Simulation summary

When tetragonal Zn2SSe (P-4m2) (biaxially strained by +2% in the (001) plane, cell otherwise fixed) is calculated with GGA-PBE, the mean nearest-neighbor separation is 2.433 Å, the shortest bond length from S to its first coordination sphere is 2.412 Å and the longest S bond length in the first coordination shell is 2.412 Å.
Measurements on Al2CdS4 (tetragonal, I-4) find a band gap of 4.2 eV (approximate). We ran GLLB-SC on spinel Al2CdS4 (Fd-3m) and found that its computed E_g is 4.2 eV.
We ran GGA-PBE on tetragonal ZrHfGeSiO8 (I-4) (-1.6% (001) biaxial strain) and found that its V/N is 10 Å^3/atom.
When HfZrO4 (P-421m) is calculated with GGA-PBEsol, the density is 7.369 g/cc, the mean nearest-neighbor separation is 2.079 Å, the length of lattice vector a is 4.832 Å, the length of lattice vector c is 6.442 Å and the Zr-site bond length averaged over the 6 nearest neighbours is 2.098 Å.
We ran GGA-PBE on orthorhombic Al4P2AsSb (Pmm2) (uniaxial [001] strain of +1.5%) and found that its computed E_g is 0.6 eV.
We ran HSE06 on tetragonal GaSc4YN6 (P4mm) (P = 9 GPa) and found that its computed E_g^dir is 0.916 eV.
We ran rVV10 on trigonal VZrTi2Se8 (P-3m1) and found that its enthalpy of formation is -1.0 eV atom⁻¹.
We ran MACE-MPA-0 (machine-learned potential) on trigonal Zr2HfC3 (P-3m1) and found that its enthalpy of formation is -0.9 eV atom⁻¹.
As measured, TaC (Fm-3m) has a volume of 11.04 Å³/atom (diffraction). We ran LDA on rhombohedral TaC (R-3m) and found that its V/N is 13 Å^3/atom.
We ran PBE+U on Li2FeC2O6 (P21/c) and found that its magnetic moment per atom is 0.0 μB per atom.
When Mo2N (I41/amd) is calculated with LDA, the density of states within about 0.2 eV of the Fermi energy is 0.661 states/eV per atom.
When cubic Ga3Mg (Pm-3m) is calculated with BLYP, the elastic stiffness constant C44 is 2.33 GPa, the ν_H is 0.445, the longitudinal sound speed in the polycrystalline material is 2.841 km/s, the shear sound speed (polycrystalline) is 0.897 km/s and the Debye temperature Θ_D from the average sound velocity is 110.6 K.
When trigonal GaInTe2 (P-3m1) is calculated with PBE+D3(BJ) (remark: without LO-TO splitting), the top zone-centre optical mode is 244 1/cm.
We ran WC on monoclinic Zr2N2O (P21/m) (starting from the P21/m structure) (remark: doubtful: it includes the strain energy of another functional's geometry) and found that its enthalpy of formation is -2.4 eV atom⁻¹.
We ran GGA-PBEsol on cubic AlGaTa6 (Pm-3) and found that its enthalpy of formation is -0.1 eV atom⁻¹.
When GaAl3S6 (R-3) is calculated with SevenNet-l3i5 (machine-learned potential), the VRH shear modulus G is 34.18 GPa, the VRH-averaged elastic modulus E is 88.23 GPa, the elastic stiffness constant C11 is 146.2 GPa, the elastic stiffness constant C12 is 54.75 GPa, the elastic stiffness constant C13 is 31.73 GPa and the elastic stiffness constant C33 is 113.9 GPa.
When YVTe4 (P-6m2) (at 1.5 GPa) is calculated with GGA-PBEsol, the magnetic moment per atom is 0.2 μB per atom.
When Mo3ReS8 (P-6m2) is calculated with HSE03, the computed E_g is 0.0 eV.
We ran r2SCAN+D3(BJ)-ATM on monoclinic SbP4TaO10 (Pc) and found that its computed E_g^dir is 1.920 eV.
We ran SevenNet-0+D3(BJ) (machine-learned potential) on orthorhombic TaLuLa2O7 (Cmmm) and found that its bulk modulus K is 139 GPa.
In the lab, Fe3Pt (Pm-3m) shows a volume of 12.97 Å³/atom (diffraction). When L12 Fe3Pt (Pm-3m) is calculated with GGA-PBE, the V/N is 13 Å^3/atom.
We ran GGA-PBE on Ge7S2Se5 (C2/m) (remark: doubtful: the gap is so narrow that the bands may be crossed or inverted) and found that its computed E_g is 0.1 eV.
When monoclinic V2ZnO6 (C2) is calculated with GGA-PBEsol (remark: doubtful), the orientationally averaged effective hole mass (harmonic average) is 2.894 m₀.
When Pt3Ni3GeSi2 (I-4m2) (+0.75% biaxial strain in the (001) plane) is calculated with GGA-PBE, the density of states within about 0.2 eV of the Fermi energy is 0.340 states/eV per atom, the E(ε) − E(0) is 1.275 meV/atom and the average in-plane stress (tensile positive) is 1.683 GPa.
We ran PBE+D3(BJ) on rhombohedral Bi2Sb2S3Se3 (R3m) (uniaxial [1-100] strain of +1%) and found that its average Poisson strain is -0.335 %.
When unstrained TiS2 (P-3m1) is measured, the volume is 19.14 Å³/atom (diffraction). We ran PBE+D3(BJ) on trigonal TiS2 (P-3m1) (+3% (0001) biaxial strain) and found that its V/N is 19 Å^3/atom.
When monoclinic GaIn2AlN4 (Cm) is calculated with GGA-PBE, the orientationally averaged effective hole mass (harmonic average) is 0.282 m₀.
When monoclinic SnPb2SeTe2 (Cm) (-0.75% (100) biaxial strain) is calculated with MACE-MPA-0 (machine-learned potential), the V/N is 33 Å^3/atom.
We ran r²SCAN on monoclinic AlMgNaS3 (C2/c) (remark: doubtful) and found that its effective mass of electrons is 0.29 m₀.
We ran PBE+U on orthorhombic GaFeK2F7 (Imma) and found that its magnetic moment per atom is 0.0 μB per atom.
We ran PBE0@PBE on hexagonal YSeH (P-6m2) (+0.5% (0001) biaxial strain) and found that its computed E_g^dir is 3.472 eV.
We ran r²SCAN on orthorhombic VNbO5 (Pmn21) and found that its longest Nb bond length in the first coordination shell is 1.948 Å.